With HSE12, we obtain for AlW4Ti5 [P4/mmm] a volume of 16.0 Å³ per atom. With r2SCAN meta-GGA, we obtain for NbW7 [P4/mmm] (at 16 GPa) a volume of 15.3 Å³ per atom. With PET-OMat-S (machine-learned potential), we obtain for NiFe2 [P-3m1] (biaxially strained by -2% in the (11-20) plane) a volume of 11.1 Å³ per atom. With MACE-MPA-0 (machine-learned potential), we obtain for Ir5Fe2 [Immm] (remark: not the ground state) a volume of 13.8 Å³ per atom. With Stillinger-Weber (force field), we obtain for Hg3ZnTe4 [Amm2] a volume of 32.3 Å³ per atom. Calculations on Al3Ga5As8 [R3m] (+1% strain applied along the [11-20] axis) with r2SCAN meta-GGA yield a volume of 22.9 Å³ per atom. With MS-PBEl, we obtain for ReNi7 [Fm-3m] (remark: doubtful) a volume of 11.0 Å³ per atom. With DFT (PBEsol), we obtain for In3Al2Sb3As2 [Cm] (at 2 GPa) a volume of 28.5 Å³ per atom. Calculations on In3PtPd2Ti3 [P-62m] (+2.4% strain applied along the [0001] axis) with PET-OMat-S (machine-learned potential) yield a volume of 18.2 Å³ per atom. Calculations on Re3Se2Te4 [P-6m2] with r2SCAN+rVV10 yield a volume of 24.9 Å³ per atom. Calculations on Y8C2BiPb3 [Amm2] with DFT (PBEsol) yield a volume of 25.8 Å³ per atom. Calculations on IrMoTaSc [F-43m] with HSE06 hybrid DFT yield a volume of 16.4 Å³ per atom. Experiment gives unstrained CdO (Fm-3m) a volume of 12.94 Å³/atom (diffraction). With SevenNet-l3i5 (machine-learned potential), we obtain for cadmium(II) oxide (CdO) [Fm-3m] (biaxially strained by +1.6% in the (001) plane) a volume of 13.9 Å³ per atom. Calculations on In2AlSb3 [Imm2] (+1% strain applied along the [100] axis) with DFT (PBEsol) yield a volume of 25.9 Å³ per atom. Experiment gives CH2ClI (Pna21) a volume of 20.71 Å³/atom (180 K, diffraction). Calculations on CH2ClI [Pna21] with PET-MAD-S 1.6+D3(BJ) (machine-learned potential) yield a volume of 19.8 Å³ per atom. With DFT (PBEsol), we obtain for WTeO6 [Cmmm] (biaxially strained by -0.8% in the (100) plane) a volume of 14.4 Å³ per atom. Calculations on SnIn2PbO6 [R-3] with r2SCAN meta-GGA yield a volume of 15.9 Å³ per atom. Calculations on InIr7 [Fm-3m] with SevenNet-0 (machine-learned potential) yield a volume of 15.1 Å³ per atom. With N12, we obtain for Cd2Cu4Ge2SeSTe6 [Cm] (biaxially strained by +3% in the (001) plane) a volume of 27.4 Å³ per atom. Calculations on CaNbB4 [P6/mmm] with DFT-LDA yield a volume of 10.0 Å³ per atom. Calculations on GeSiC2 [R3m] (at 1.5 GPa) with r2SCAN+rVV10 yield a volume of 11.8 Å³ per atom. With CHGNet 0.3.0 (machine-learned potential), we obtain for RhBaSi [P213] a volume of 24.8 Å³ per atom. With r2SCAN-L, we obtain for MgInSnSb [P4mm] (+0.75% uniaxial strain along [001]) a volume of 26.3 Å³ per atom. Experiment gives unstrained MgSiO3 (Pbca) a volume of 10.42 Å³/atom (diffraction). With rigid-ion Morse (force field), we obtain for high-pressure clinoenstatite (MgSiO3) [C2/c] (+2% biaxial strain in the (100) plane) a volume of 11.3 Å³ per atom. As measured, unstrained MoB2 (P6/mmm) has a volume of 8.36 Å³/atom (diffraction). With DFT (PBEsol), we obtain for α-molybdenum diboride (biaxially strained by -1.5% in the (11-20) plane) a volume of 8.4 Å³ per atom. Experimentally, unstrained CdTe (F-43m) has a volume of 34.01 Å³/atom (diffraction). Calculations on rock-salt CdTe [Fm-3m] (-0.75% biaxial strain in the (111) plane) with HSE06 hybrid DFT yield a volume of 27.8 Å³ per atom. Calculations on SnFeBiSrO6 [R3] with DFT (PBEsol) (remark: not the ground state) yield a volume of 12.8 Å³ per atom. Calculations on Ni8SbP2 [C2/m] with r2SCAN meta-GGA yield a volume of 11.8 Å³ per atom. With DFT (PBEsol), we obtain for TiTa [P4/nmm] (biaxially strained by -3% in the (100) plane) a volume of 16.8 Å³ per atom. With BEEF-vdW, we obtain for W3SeS [Cmcm] a volume of 18.2 Å³ per atom. Calculations on SnCu2SiBr12 [P-1] with r2SCAN meta-GGA yield a volume of 30.8 Å³ per atom. Calculations on Ga3InAsSb3 [Pmm2] with r2SCAN meta-GGA yield a volume of 28.8 Å³ per atom.